Calculated properties

| compound | space group | system | method | remark | result | experimental value |
|---|---|---|---|---|---|---|
| Bi2InSbTe6 | - | 2D form | MS2 | doubtful | E_vac − E_VBM 5.38 eV | - |
| TaNb2VO10 | Pm | - | r2SCAN+D3(BJ) | - | computed lowest direct band-gap energy E_dir 2.470 eV | - |
| YSc4InN6 | Cm | - | DFT (PBEsol) | - | E_f -1.61 eV atom⁻¹ | - |
| TeSe11 | C2 | (001) in-plane biaxial strain of +1.2% | HSE06@PBE | - | computed lowest direct band-gap energy E_dir 1.051 eV | - |
| ordered In0.2Ga0.8As | I-4 | - | DFT (r2SCAN) | - | direction-averaged hole mass mh (harmonic mean) 0.099 m₀; GH 43.13 GPa; Hill Young's modulus EH 107.2 GPa; elastic constant C11 118.5 GPa; elastic constant C12 41.16 GPa | - |
| CsCdF2I | Pmmm | (001) in-plane biaxial strain of -0.5% | PBE+D3(BJ) | - | electron effective mass m* 0.35 m₀ | - |
| BaNi5As3 | Cmcm | - | DFT (PBE) | - | magnetic moment per atom 0.00 μ_B/atom | - |
| CoNi3Si8 | Pmmm | -0.75% biaxial strain in the (001) plane | DFT (PBEsol) | - | near-Fermi-level density of states (DOS, window half-width ≈ 0.4 eV) 0.191 states/eV per atom; E_strained − E_unstrained 1.552 meV atom⁻¹; mean in-plane stress σ∥ (positive = tensile) -2.555 GPa | - |
| Hf2ZrMoN4 | P4mm | external pressure of 4 GPa | DFT (PBE) | - | near-Fermi-level density of states (DOS, window half-width ≈ 0.2 eV) 0.469 states/eV per atom | - |
| In2GaAsSb2 | C2 | C2 chemical order, 56% hetero-pairs | DFT (PBEsol) | - | mean atomic volume 24.6 A^3/atom | - |
| β-molybdenum digermanide | - | - | DFT (PBE) | - | mean atomic volume 15.4 A^3/atom | MoGe2 (Pnma): volume = 15.65 Å³/atom (diffraction) |
| WCr3O8 | Pm | - | optB88-vdW | - | near-Fermi-level density of states (DOS, window half-width ≈ 0.4 eV) 0.333 states/eV per atom; spin polarization near the Fermi level 76.03 %; maximum local spin moment 2.564 μB | - |
| cubic potassium hexabromostannate | Fm-3m | same cell size and shape as K2SeBr6 | DFT (PBE) | - | mean nearest-neighbor separation 2.891 Å; average distance from the Sn site to its 6 nearest neighbors 2.637 Å | - |
| Hf4CN3 | Pmmm | external pressure of 3 GPa | DFT (r2SCAN) | - | near-Fermi-level density of states (DOS, window half-width ≈ 0.4 eV) 0.261 states/eV per atom | - |
| NbMoNi6 | P-6m2 | - | SevenNet-0 (machine-learned potential) | - | elastic constant C44 47.99 GPa; Hill-averaged Poisson ratio 0.377; polycrystalline longitudinal sound velocity 5.540 km/s; isotropic aggregate VS 2.464 km/s; Debye temperature from elastic constants 360.7 K | - |
| Mo2Ru2NiSi4 | P3m1 | - | DFT (PBE) | - | mean atomic volume 15.5 A^3/atom | - |
| HfVN2 | P-6m2 | - | SevenNet-0 (machine-learned potential) | - | elastic constant C44 60.13 GPa; Hill-averaged Poisson ratio 0.350; polycrystalline longitudinal sound velocity 5.933 km/s; isotropic aggregate VS 2.849 km/s; Debye temperature from elastic constants 439.0 K | - |
| CsCl-type ErZn | - | +2% [110] uniaxial strain, lateral dimensions fixed | DFT (PBE) | - | near-Fermi-level density of states (DOS, window half-width ≈ 0.2 eV) 8.027 states/eV per atom; ⟨vF⟩ 0.468 10⁵ m/s; spin polarization near the Fermi level -92.19 %; maximum local spin moment 2.401 μB | - |
| SnGe6Si3 | Cm | +1.2% uniaxial strain along [100] | HSE06@PBE | doubtful: the step to a band edge, which was taken from another method's bands, may not hold here | computed E_gap 0.62 eV | - |
| GaTiTaO6 | P4_2nm | external pressure of 7.5 GPa | DFT (PBE) | - | direction-averaged hole mass mh (harmonic mean) 1.807 m₀ | - |
| In4Ga3AlN8 | P3m1 | (11-20) in-plane biaxial strain of -1.5% | DFT (r2SCAN) | - | E_strained − E_unstrained 6.009 meV atom⁻¹; mean in-plane stress σ∥ (positive = tensile) -4.559 GPa | - |
| Ba | P63/mmc | - | CHGNet 0.3.0 (machine-learned potential) | - | lowest zone-center optical phonon frequency (negative if imaginary) 21.78 cm-1 | - |
| Al3GaAs4 | P-43m | -1.5% biaxial strain in the (111) plane | hybrid DFT (HSE06) | - | computed E_gap 1.85 eV | unstrained Ga0.25Al0.75As (alloy, F-43m): band gap = 2.0 eV (300 K, indirect, Schottky barrier photoresponse) |
| La2Cr2SiO9 | C2/m | - | PBE+U | - | mean atomic volume 12.3 A^3/atom | - |
| gallium selenide | - | 2D form, uniaxial strain of +0.5% parallel to the shortest primitive vector | DFT (PBE) | - | E_vac − E_VBM 5.80 eV | - |
| Pt2CuHg | Fm-3m | - | DFT (LDA) | - | computed E_gap 0.00 eV | - |
| CuPt-ordered In0.5Al0.5P | - | external pressure of 2 GPa | DFT (PBEsol) | - | mean atomic volume 22.2 A^3/atom | - |
| NbVN2 | P3m1 | (0001) in-plane biaxial strain of -1% | DFT (PBE) | - | computed E_gap 0.00 eV | - |
| InGaAsSb | R3m | - | revTPSS | - | near-Fermi-level density of states (DOS, window half-width ≈ 0.2 eV) 0.096 states/eV per atom | - |
| Ba2SnPbO6 | Fm-3m | - | MACE-MPA-0+D3(BJ) (machine-learned potential) | - | polycrystalline longitudinal sound velocity 5.427 km/s; isotropic aggregate VS 3.055 km/s; Debye temperature from elastic constants 408.4 K | - |
| ScInN2 | C2/m | - | DFT (PBE) | - | bulk modulus 178 GPa | - |
| SrCaHfSnO6 | I-4 | - | MACE-MPA-0 (machine-learned potential) | - | mean atomic volume 13.4 A^3/atom | - |